Simulation summary

Crystal; Symmetry; System; Theory; Computed smallest direct gap [eV]; measured
ScNaSe2; R3m; -; MS2; 2.395; -
pyrochlore calcium pyrotantalate; -; uniaxial strain ε = -4.5% along [111]; PBEsol; 2.309; -
Ag2SiSe3; Imm2; -; HSE06; 0.690; -
CdMg3S2Te2; Pm; -; PBEsol; 0.895; -
K2NiF4-type rubidium tetrafluorozincate; -; -; HSE06; 7.905; -
In5Ga2N7; R3m; -; HSE06; 0.785; -
MgZn2O3; I-4m2; -; TM; 1.344; MgZn2O3 (alloy, P63mc): band gap = 3.99 eV (film, optical transmission)
HfO2; P42/nmc; -1.2% biaxial strain in the (001) plane; HSE06; 6.482; unstrained HfO2 (monoclinic, P21/c): smallest direct gap = 5.61 eV (powder, 300 K, diffuse reflectance)
ScAgSe2; P2/m; -; vdW-DF2; 1.230; -
scandium(III) iodide; R-3; -; HSE06+D3; 3.397; -
AuAlTe2; I-42d; -; HSE06; 1.151; -
Rb2MgGeTe4; I-42m; -; HSE06; 1.744; -